Crystal  Symmetry  Case  Method  Remark  Result  expt.
TiNbSi4  Amm2  -3% biaxial strain parallel to (001)  GGA-PBE  -  unit-cell parameter a 3.487 Å; unit cell dimension b 3.445 Å; lattice parameter c 14.14 Å; ρ 4.949 g/cm³; avg. NN distance rNN 2.462 Å; d_min(Si–first shell) 2.384 Å  -
Ag3SBr  R3  -  optB88-vdW  doubtful: it includes the strain energy of another functional's geometry  ΔEf -0.25 eV atom⁻¹  -
Mg2CdZnO4  I4/mmm  -  PBE0@PBE  -  calculated VBM–CBM gap 2.66 eV  -
Pb4Zn4S7Se  Cm  -  DFT-LDA  -  calculated minimum direct band gap 1.645 eV  -
LiOH  P4/nmm  -  PET-OMAD-S+D3(BJ) (machine-learned potential)  -  mean atomic volume 8.1 Å³/atom  volume = 9.08 Å³/atom (diffraction)
Pb2TiNbO6  P4/mmm  -  GGA-PBE  doubtful: it includes the strain energy of another functional's geometry  ΔEf -2.20 eV atom⁻¹  -
TaVCr2Co2  Amm2  -  GGA-PBE  -  highest spin moment of any atom 0.000 μ_B  -
MgAg2SiTe4  I-4  -  DFT-LDA  doubtful: it includes the strain energy of another functional's geometry  ΔEf -0.21 eV atom⁻¹  -